Calculated properties

MoSnS<sub>2</sub>Se<sub>2</sub> (space group P-6m2), at the lattice parameters of TiMoS<sub>2</sub>Se<sub>2</sub> / HISS / calculated minimum vertical band gap: 1.721 eV
Al<sub>3</sub>P<sub>2</sub>As (space group Imm2) / optB88-vdW / volume: 21.6 Å³ per atom
Ba2AuP (space group Fm-3m) / LDA / C<sub>44</sub>: 24.33 GPa / Poisson's ratio (Voigt–Reuss–Hill average): 0.269 / speed of sound (longitudinal, polycrystalline): 3.384 km s⁻¹ / isotropic aggregate V<sub>S</sub>: 1.902 km s⁻¹ / Debye temperature from elastic constants: 206.5 K
AlV<sub>3</sub>Nb<sub>2</sub> (space group R-3m) / HSE06 / calculated bandgap: 0.00 eV
ScRu2GeP (space group I4mm), on the lattice of LaRu2GeP / PBEsol+DMFT / maximum long-time d-shell magnetic moment in the paramagnetic phase: 0.053 Bohr magnetons / largest instantaneous d-shell magnetic moment: 1.456 Bohr magnetons / quasiparticle mass renormalisation: 1.072
CdSrCs<sub>2</sub>Br<sub>6</sub> (space group Fm-3m) / PET-MAD-S 1.6 (machine-learned potential) / volume: 37.8 Å³ per atom
NbIr2Cu (space group P4/mmm) / HSE06 / density of electronic states g(E) within roughly 0.2 eV on either side of the Fermi level: 0.167 states/eV per atom / ⟨v<sub>F</sub>⟩: 7.024 10⁵ m/s
AuReO4 (space group I-4) / AM05 (remark: doubtful: it includes the strain energy of another functional's geometry) / formation energy per atom: -0.93 eV per atom
FeInF<sub>6</sub> (space group P-1) / SevenNet-l3i5 (machine-learned potential) / volume: 15.2 Å³ per atom
Ag4Li2InGa (space group P4/mmm) / PET-OMat-S (machine-learned potential) / wavenumber of the lowest-lying optical phonon at the Brillouin zone centre (negative if imaginary): 41.91 cm⁻¹
Sc<sub>2</sub>SrS<sub>4</sub> (space group I422) / PET-MAD-S 1.6+D3(BJ) (machine-learned potential) (remark: without LO-TO splitting) / ω<sub>max</sub>(Γ): 402 cm⁻¹
BeSn2ZnTe4 (space group C2/m) / r²SCAN / volume: 26.6 Å³ per atom
WVP<sub>2</sub> (space group P-3m1) / PBEsol / incompressibility: 223 GPa
Ni<sub>5</sub>V (space group Cmmm) / HSE06 (remark: without LO-TO splitting) / ω<sub>max</sub>(Γ): 293 cm⁻¹
GaTi<sub>2</sub> (space group I4/mmm) / PET-OMAD-S (machine-learned potential) / volume: 15.8 Å³ per atom; vs measured: GaTi2 (P63/mmc): volume 16.15 Å³/atom (diffraction)
Al<sub>3</sub>ScN<sub>4</sub> (space group Amm2) / ωB97X / calculated bandgap: 9.23 eV